DFT results

SiH2F2·H2O (space group Cc) was studied in r2SCAN+D4, where its V/N equals 10.1 Å^3/atom.
Within r2SCAN+rVV10, Rb2KCdCl5 (space group Pmm2) is found to have a V/N of 32.2 Å^3/atom.
Hf3Te2S2Br4 (space group P2/m) was studied in r2SCAN, where its V/N equals 30.9 Å^3/atom.
Mn3F8 (space group P2) was studied in r2SCAN+U, where its V/N equals 13.0 Å^3/atom.
Within PBE, Mo5P3S2 (space group P-6m2) is found to have a V/N of 14.6 Å^3/atom.
lithium selenide (space group P6_3mc) was studied in r2SCAN, where its V/N equals 17.7 Å^3/atom. In experiments on Li2Se (Fm-3m), the volume is 18.05 Å³/atom (diffraction).
VReF6 (space group R3) was studied in r2SCAN+U, where its V/N equals 13.4 Å^3/atom.
Within r2SCAN, FeCoIrAl (space group F-43m) is found to have a V/N of 12.7 Å^3/atom.